DFT results

Q: What does r²SCAN give for K3ClBr2 in P-3m1?
A: The formation enthalpy is -2.1 eV/atom.

Q: What does r²SCAN give for LaTaO4 in C2/m?
A: The average volume per atom is 17 Å^3/atom.
In the lab, LaTaO4 (Cmc21) shows a volume of 13.70 Å³/atom (diffraction).

Q: What does HSE06 give for TaCo4Al5 in P4/mmm?
A: The mean density of states in a window of roughly ±0.2 eV centred on EF is 0.268 states/eV per atom.

Q: What does LMBJ give for BeZnTe2 in Pmc21?
A: The electron effective mass is 0.35 m₀.

Q: What does HSE06 give for MoSi2-type FeAl2 in I4/mmm (remark: doubtful: it includes the strain energy of another functional's geometry)?
A: The formation enthalpy is -0.1 eV/atom.
As measured, FeAl2 (P-1) has a formation enthalpy of -81.46 kJ/mol, or -0.2814 eV/atom (298 K).

Q: What does r²SCAN give for ordered WSi0.75Ge1.25 in Imm2 (P = 10 GPa)?
A: The min. optical phonon freq. at Γ (imag. as negative) is 136.2 1/cm.

Task: estimate the r²SCAN+rVV10 result for Hf2TaSe2Te4 in P3m1 (remark: without LO-TO splitting).
Answer: highest-frequency Γ mode without LO–TO splitting 222 1/cm

Task: estimate the PBEsol result for Sc2RhZn in Fm-3m (remark: without LO-TO splitting).
Answer: highest-frequency Γ mode without LO–TO splitting 247 1/cm

Q: What does HSE12+SOC give for ScTe in P-6m2?
A: The calculated band gap is 0.0 eV.

Task: estimate the PET-OMat-S (machine-learned potential) result for LiRhTe2 in P-3m1 (remark: without LO-TO splitting).
Answer: highest-frequency Γ mode without LO–TO splitting 265 1/cm

Task: estimate the r²SCAN result for AcZn2VN4 in I-42m (+1% uniaxial strain along [001]).
Answer: static dielectric constant ε0 21

Q: What does r²SCAN give for CdRh2 in Fd-3m?
A: The mean density of states in a window of roughly ±0.2 eV centred on EF is 1.060 states/eV per atom.

Task: estimate the OFR2 result for TaPd2 in Immm (-2.25% axial strain along [001] at fixed cross-section).
Answer: mean density of states in a window of roughly ±0.2 eV centred on EF 0.571 states/eV per atom, avg. Fermi velocity vF 5.324 10⁵ m/s, ΔE vs. the undeformed cell 9.995 meV/atom and σ_uniaxial (tensile > 0) -9.515 GPa

Q: What does PBEsol give for TaRu5 in P-62m?
A: The formation enthalpy is -0.1 eV/atom.

Task: estimate the rVV10 result for AsFCl2 in Cm (P = 4.5 GPa).
Answer: average volume per atom 20 Å^3/atom

Task: estimate the PET-OMAD-S (machine-learned potential) result for Tl2PtBr5Cl in I4mm.
Answer: highest Γ-point phonon frequency of the simulation cell 315.5 1/cm

Q: What does SG4 give for K2CdSiS4 in C2?
A: The ε∞ (isotropic average) is 4.352 and the long-wavelength index of refraction (isotropic average) is 2.086.

Q: What does HSE06 give for Ag2P2O7 in C2/m ([001]–[010] shear strain: +3.38%)?
A: The calculated band gap is 0.5 eV.

Q: What does HISS give for ZnSm2Y in P4mm?
A: The mean density of states in a window of roughly ±0.2 eV centred on EF is 0.613 states/eV per atom, the spin polarization near the Fermi level is -2.12 % and the maximum spin magnetic moment on a single atom is 6.357 Bohr magnetons.

Q: What does r²SCAN give for GaB4N4Sb in Imm2?
A: The min. optical phonon freq. at Γ (imag. as negative) is -75.62 1/cm.

Q: What does MACE-MPA-0 (machine-learned potential) give for Cd2HgZn2S5 in R3m?
A: The elastic constant C44 is 15.67 GPa, the polycrystalline Poisson's ratio ν (Hill average) is 0.343, the longitudinal acoustic velocity (polycrystalline average) is 4.010 km s⁻¹, the polycrystalline shear wave velocity is 1.960 km s⁻¹ and the Debye temperature from elastic constants is 227.5 K.

Task: estimate the PBEsol result for Ag2CuAsS4 in I-4.
Answer: formation enthalpy -0.1 eV/atom

Q: What does PBEsol give for Cu2HgPbSSe3 in Cm (using the Cu2HgGeSSe3 cell parameters)?
A: The calculated band gap is 0.0 eV.

Q: What does PBEsol give for TaAu4 in C2/m?
A: The polycrystalline shear wave velocity is 1.232 km s⁻¹ and the Debye temperature from elastic constants is 162.4 K.